Calculated properties

When GaAlAg2S3Te (P1, #1) is calculated with EV93 (remark: doubtful), the hole eff. mass (directional harmonic avg.) is 0.556 m_0. In experiments on unstrained AlIr (Pm-3m), the density is 13.709 g/cm³ (X-ray). When B2 AlIr (Pm-3m, #221) (+0.75% biaxial strain in the (110) plane) is calculated with r2SCAN, the mass per unit volume is 13.45 g/cm³, the average nearest-neighbour interatomic distance is 2.588 Å, the minimum first-shell distance around Al is 2.588 Å, the maximum first-shell Al–neighbour separation r_max is 2.611 Å and the out-of-plane strain normal to (110) is -0.587 %. We ran PBEsol on In2ZnS2TeSe (P1, #1) and found that its E_f is -0.53 eV atom⁻¹. We ran r2SCAN on SnPd (P6_3/mmc, #194) (on the lattice of AuSn) and found that its resistivity–mean free path product in the basal plane is 8.147 10⁻¹⁶ Ω m² and its c-axis resistivity scaling figure of merit (ρ0λ) is 16.41 10⁻¹⁶ Ω m². Experiment gives unstrained HgS (F-43m) a volume of 25.05 Å³/atom (diffraction). We ran BLYP on zinc-blende HgS (-0.5% uniaxial strain along [001]) and found that its V/N is 29.1 Å³/atom. When Ga2Al2S2TeSe3 (P1) is calculated with r2SCAN, the hole eff. mass (directional harmonic avg.) is 0.565 m_0, the maximum phonon frequency at Γ (simulation cell) is 475.1 cm-1 and the alloy formation enthalpy from the Cc parent compounds GaAlSSe2 and GaAlSTe2 is 4.664 meV atom⁻¹. We ran WC on Mo2ZrN3 (P-6m2, #187) and found that its V/N is 10.6 Å³/atom. We ran PBEsol on ZnRuTi2 (P4/mmm, #123) and found that its room-temperature resistivity is 21.6 μΩ-cm. We ran r2SCAN on AlGa5In2As8 (P3m1, #156) and found that its lowest zone-centre optic mode frequency (negative when imaginary) is 27.83 cm-1, its average lattice thermal conductivity at 300 K is 16.92 W/m-K, its κL (⊥ c, 300 K) is 20.19 W/m-K, its c-axis phonon thermal conductivity κph at T = 300 K is 10.37 W/m-K and its directionally averaged lattice thermal conductivity at 300 K without isotope scattering is 17.13 W/m-K. We ran r2SCAN on Sc4PAsBi2 (P2/m, #10) (+5.4% shear strain between [010] and [001]) and found that its lowest zone-centre optic mode frequency (negative when imaginary) is 69.40 cm-1. When MoB2 (P6_3/mmc, #194) is calculated with PET-OMat-S (machine-learned potential) (remark: without LO-TO splitting), the top zone-centre optical mode is 900 cm-1. In the lab, unstrained LuLaO3 (perovskite, Pnma) shows an optical gap of 5.6 eV. When LuLaO3 (Pnma, #62) (+2% biaxial strain in the (001) plane) is calculated with ωB97X, the theoretical electronic band gap is 11.34 eV. When InFeMn2 (P4/mmm, #123) is calculated with HSE06 (remark: doubtful: this method may have relaxed the cell to another structure than the given one), the lowest zone-centre optic mode frequency (negative when imaginary) is 137.8 cm-1. We ran PBEsol on Ga4PSb3 (R3m) and found that its E_f is -0.14 eV atom⁻¹. When cubic antiperovskite Mg3NSb is calculated with PET-OMAD-S (machine-learned potential), the E_f is -0.69 eV atom⁻¹. We ran PET-MAD-S 1.6 (machine-learned potential) on Cu3PS4 (Pmn21) (+0.8% biaxial strain in the (001) plane) and found that its strain-induced change in total energy is 1.035 meV atom⁻¹ and its average in-plane stress (σxx + σyy)/2 (tensile > 0) is 1.245 GPa. When Pd10NbTa (C2/m, #12) is calculated with PET-OMat-S (machine-learned potential), the bulk modulus B is 175 GPa. We ran r2SCAN on Au6InSn (P-6m2) and found that its V/N is 18.9 Å³/atom. When Ga2MgSeSTe2 (P1, #1) is calculated with PBEsol+D3(BJ), the alloy formation enthalpy from the C2 parent compounds MgGa2S2Te2 and MgGa2Se2Te2 is 0.788 meV atom⁻¹. When Ti3N4 (C2/m, #12) is calculated with r2SCAN, the transverse elastic wave velocity in the polycrystal is 5.633 km s⁻¹ and the Debye temperature (elastic) is 844.9 K. We ran r2SCAN on SnGe4C (I-4m2, #119) (at 2 GPa) and found that its average DOS within approximately ±0.2 eV of the Fermi level is 0.162 states/eV per atom. We ran PBEsol on Pb3Si5 (I-42m, #121) and found that its theoretical electronic band gap is 0.00 eV. We ran PBEsol on Ir2PdSi2 (P-3m1, #164) (remark: without LO-TO splitting) and found that its top zone-centre optical mode is 360 cm-1. We ran r2SCAN on YPd2Sn (Fm-3m) (at 5 GPa) and found that its average DOS within approximately ±0.2 eV of the Fermi level is 0.469 states/eV per atom, its average vF is 5.392 10⁵ m/s, its intraband plasma frequency ωp (isotropic average) is 4.535 eV and its direction-averaged ρλ is 14.27 10⁻¹⁶ Ω m². When Ga2TiHf (P4/mmm, #123) is calculated with LDA, the V/N is 15.9 Å³/atom. We ran PBEsol on Al4V4Nb3Ta (Pmm2, #25) (-0.5% biaxial strain in the (001) plane) (remark: without LO-TO splitting) and found that its top zone-centre optical mode is 517 cm-1. We ran HSE06+D3(BJ) on MoSbBi (I4/mmm, #139) and found that its average DOS within approximately ±0.2 eV of the Fermi level is 0.423 states/eV per atom. When ScYTe (P4/nmm, #129) is calculated with MACE-MPA-0 (machine-learned potential), the Voigt–Reuss–Hill shear modulus is 33.32 GPa, the aggregate Young's modulus Y (VRH) is 86.00 GPa, the elastic constant C11 is 91.25 GPa, the elastic constant C12 is 68.72 GPa, the elastic constant C13 is 44.51 GPa and the elastic constant C33 is 118.2 GPa. We ran r²SCAN+D3(BJ) on YBaF5 (P4/mmm, #123) (-2.25% biaxial strain in the (001) plane, other dimensions held) and found that its theoretical minimum direct band gap is 7.487 eV. We ran r2SCAN on W4La2Si3GeC2 (I4mm, #107) and found that its average DOS within approximately ±0.4 eV of the Fermi level is 0.395 states/eV per atom, its maximum phonon frequency at Γ (simulation cell) is 739.7 cm-1 and its alloy formation enthalpy from the P4/mmm parent compounds LaW2Si2C and LaW2Ge2C is -2.623 meV atom⁻¹. When Nb2Ba4O9 (P6_3/m, #176) is calculated with SevenNet-l3i5+D3(BJ) (machine-learned potential), the V/N is 18.0 Å³/atom. When Ga2Cu2ScY (P-3m1, #164) is calculated with r2SCAN, the c-axis resistivity scaling figure of merit (ρ0λ) is 18.24 10⁻¹⁶ Ω m².